Computed values

With r²SCAN, we obtain for CdAlPSe in #160 (fixed ZnAlPSe cell) a mean nearest-neighbour (NN) spacing of 2.353 Å and a mean Cd-site bond distance (CN = 4) of 2.506 Å.

Calculations on TiRhCo₄ in #216 with MACE-MPA-0 (machine-learned potential) yield a polycrystalline longitudinal sound velocity of 6.036 km s⁻¹, a transverse sound velocity vt of the polycrystalline aggregate of 3.084 km s⁻¹ and a Debye temperature from elastic constants of 445.3 K.

Calculations on tetragonal Fe₂B in #140 with TM yield an average volume per atom of 8.8 Å³ per atom. As measured, it has a volume of 9.24 Å³/atom (diffraction).

With LDA, we obtain for HfPtPd₂ in #139 a heat of formation of -0.94 eV per atom.